Calculations on LiGaS2 in #160 with revPBE+D3(BJ) yield a calculated smallest direct gap of 0.939 eV. When LiGaS2 (orthorhombic Pna21) is measured, the band gap is 4.15 eV (single crystal, optical absorption).
With HSE06@PBE, we obtain for HfGeSi2O8 in Pmmm (+3.6% uniaxial strain along [100], other dimensions held) a calculated smallest direct gap of 3.223 eV.
Calculations on RbLaS2 in #166 (biaxially strained by +1% in the (0001) plane) with HSE06@PBE yield a calculated smallest direct gap of 3.885 eV.
Calculations on Ga3PAsSb in #44 (biaxially strained by +1% in the (001) plane) with HSE06@PBE yield a calculated smallest direct gap of 0.962 eV.